Calculated properties

[GGA-PBE] Tm5Re2O12 (C2/m, monoclinic): mean atomic volume = 12.8 Å^3/atom; vs measured: volume = 13.16 Å³/atom (293 K, diffraction)
[r²SCAN] CuMgMn3Ti3O12 (P1, triclinic): mean atomic volume = 10.3 Å^3/atom